- orthorhombic NiPd2O3 [Pmna, No. 53]: r2SCAN+U energy of formation -0.78 eV/atom
- monoclinic WRh3As5 [P2_1/m, No. 11]: r2SCAN+rVV10 energy of formation -0.41 eV/atom
- orthorhombic Rb2SnO2S [Cmcm, No. 63]: HSE calculated least direct gap 3.48 eV
- TaMoO [C2]: r²SCAN volume 14.7 Å³/atom
- (100) cubic V4BS8 surface [F-43m, No. 216]: r²SCAN work function 4.97 eV
- triclinic Cs4Pb4B4Se13 [P1, No. 1], NM calculation: r2SCAN+rVV10 volume 32.3 Å³/atom
- seifertite (SiO2) [Pbcn, No. 60]: derived from diffusion Monte Carlo on cohesion (with LDA's fixed nodes) and from the RPA on formation and cohesion (on r2SCAN's orbitals) shortfall of the RPA's cohesive energy 0.29 eV per atom
- monoclinic FeIn2SiSe6 [C2/c, No. 15]: r2SCAN+rVV10 net moment 0.00 μB/atom
- Fe6H [P4/nmm]: r²SCAN largest atomic moment 2.79 μB, magnetisation 2.52 T, size of the spin polarisation at Fermi level 57 %, lead of parallel spins over the best other order 85 meV per magnetic atom
- ScSi3 [Cmcm]: r²SCAN energy of formation -0.24 eV/atom
- Sc3Se5 [C2]: r2SCAN+rVV10 volume 23.9 Å³/atom
- monoclinic CaCoCrVSe6 [Cm, No. 8]: r²SCAN (remark: the magnetic order is undecided) net moment 0.43 μB/atom
- rhombohedral YCuAlP [R3m, No. 160]: r2SCAN+rVV10 volume 18.0 Å³/atom
- orthorhombic HfMoO5 [Pnma, No. 62]: HSE06+D3 calculated least direct gap 4.07 eV, density 4.50 g/cm³
- orthorhombic Zn2MnO4 [Imma, No. 74]: r2SCAN+U+rVV10 largest atomic moment 2.63 μB, magnetisation 0.00 T, lead of parallel spins over the best other order -5 meV per magnetic atom
- Mg2CuSn [F-43m]: r2SCAN+rVV10 net moment 0.00 μB/atom
- rhombohedral Rb7InGe8Te12 [R3, No. 146]: HSE calculated band gap 1.95 eV
- triclinic BiMoSbSe5 [P1, No. 1]: r2SCAN+rVV10 density 6.36 g/cm³, energy above competing phases 54 meV/atom, cohesive energy 3.56 eV/atom
- monoclinic Ag2CuPO4 [C2/c, No. 15]: r2SCAN+rVV10 (remark: the magnetic order is undecided) largest atomic moment 0.66 μB, magnetisation 0.11 T, size of the spin polarisation at Fermi level 63 %, lead of parallel spins over the best other order 0.0 meV per magnetic atom
- monoclinic PdZrF8 [P2_1/c, No. 14]: r2SCAN+rVV10 volume 12.6 Å³/atom
- trigonal Sb2As [P-3m1, No. 164]: r²SCAN net moment 0.00 μB/atom
- tetragonal GeS2 [P4_2/nmc, No. 137], NM calculation: r2SCAN+rVV10 volume 22.2 Å³/atom; vs expt.: GeS2 (I-42d): volume = 22.88 Å³/atom (diffraction)
- tetragonal Mg3Sb2 [P4_2/nmc, No. 137]: r2SCANh calculated least direct gap 1.90 eV, calculated band gap with spin-orbit coupling 1.70 eV, density 3.59 g/cm³, energy above competing phases -127 meV/atom; vs expt.: Mg3Sb2 (P-3m1): density = 3.99 g/cm³; Mg3Sb2 (hexagonal, P-3m1): band gap = 0.82 eV
- monoclinic SrScAlTiO6 [Pc, No. 7]: r²SCAN energy of formation -3.43 eV/atom
- monoclinic CuCo3O4 [C2/m, No. 12]: r2SCAN+U net moment 0.00 μB/atom
- trigonal Ag3InHfO5 [P31m, No. 157]: r²SCAN density 7.78 g/cm³
- Nb2W3Mo4 [P-3m1], (01-12) surface: r²SCAN work function 3.86 eV
- orthorhombic AuGaSiO5 [Pnnm, No. 58]: r²SCAN calculated band gap 2.02 eV
- tetragonal V5Ga2P [I4/mcm, No. 140]: r²SCAN energy of formation -0.46 eV/atom
- triclinic Cu2ZrO4 [P-1, No. 2]: r²SCAN volume 11.0 Å³/atom
- trigonal Rh3Be2As [P-3m1, No. 164]: r²SCAN density 9.28 g/cm³, energy above competing phases 82 meV/atom, cohesive energy 5.01 eV/atom, states at Fermi level 0.36 per eV per atom
- trigonal Mg2Si2(BF4)3F9 [P3, No. 143]: r²SCAN calculated band gap 7.85 eV